rVV10 run on rhombohedral technetium fluoride TcF6 (R-3), pressurized to 4 GPa finished: atomic volume = 11.8 Å3/atom
DFT-r2SCAN run on triclinic NiGeO2 (P1) finished: atomic volume = 11.7 Å3/atom
MS-B86bl run on orthorhombic Sb2S2Se (Immm) finished: atomic volume = 27.6 Å3/atom
DFT (LDA) run on Al2TeS (P4/mmm) finished: atomic volume = 20.6 Å3/atom
DFT-HSE06 run on SrTaO3 (I4/mcm) finished: atomic volume = 13.0 Å3/atom
DFT-PBEsol run on trigonal Ru-Co-Ag compound RuCo6Ag3 (P3m1), +2.4% uniaxial strain parallel to [1-100] finished: atomic volume = 12.8 Å3/atom
DFT-HSE06 run on Mg2AlSi2 (Immm), -0.8% uniaxial strain along [010] finished: atomic volume = 18.0 Å3/atom
r²SCAN+D4 run on C4H5N3O2 (P1), at 1.5 GPa finished: atomic volume = 8.6 Å3/atom [observed: C4H5N3O2 (P1) at ambient pressure: volume 9.69 Å³/atom (105 K, diffraction)]
PET-MAD-S 1.6 (machine-learned potential) run on trigonal strontium copper tin antimonide SrCu2SnSb2 (P-3m1) finished: atomic volume = 24.6 Å3/atom
DFT-r2SCAN run on monoclinic ordered HgGeP0.5As1.5 (C2), -0.5% (001) biaxial strain finished: atomic volume = 24.5 Å3/atom
Tersoff (force field) run on Si3Ge4 (C2/m), at 2 GPa finished: atomic volume = 21.0 Å3/atom
DFT-HSE06 run on rhombohedral zinc manganese titanium oxide ZnMn2TiO6 (R3) finished: atomic volume = 10.3 Å3/atom